DFT results

- triclinic Co$_3$V$_2$O$_8$ (P$\bar{1}$): DFT-PBEsol average volume per atom 11.6 Å³ per atom; vs experimental value: Co3V2O8 (Cmce): volume = 11.07 Å³/atom (diffraction)
- orthorhombic Li$_2$MgCl$_4$ (Cmmm): DFT (r2SCAN) average volume per atom 19.5 Å³ per atom
- Hf4AgN2S (P-6m2, No. 187): PET-OMat-S (machine-learned potential) average volume per atom 15.3 Å³ per atom
- LaRh2Pd4 (I4/mmm): hybrid DFT (HSE06) average volume per atom 17.0 Å³ per atom
- tetragonal HfTiZnCu (P4mm): DFT (LDA) average volume per atom 15.2 Å³ per atom
- trigonal MgYIr$_2$Ga$_2$ (P$\bar{3}$m1), +1% (0001) biaxial strain: hybrid DFT (HSE06) average volume per atom 17.7 Å³ per atom
- monoclinic SbTe$_5$ (P2/m), +3% (001) biaxial strain: DFT (LDA) average volume per atom 31.5 Å³ per atom
- triclinic Au$_2$In$_7$Sn (P1): HISS average volume per atom 24.7 Å³ per atom
- monoclinic KNaZnS$_2$ (C2/c): hybrid DFT (HSE06) average volume per atom 24.9 Å³ per atom
- monoclinic Cs$_2$SrMg$_2$S$_4$ (C2/m): hybrid DFT (HSE06) average volume per atom 30.0 Å³ per atom
- Zr2Ti3VO2 (Imm2), -2.4% uniaxial strain along [010]: HSE12s average volume per atom 13.9 Å³ per atom
- tetragonal BaAgGa$_3$ (I4mm): MS1 average volume per atom 23.0 Å³ per atom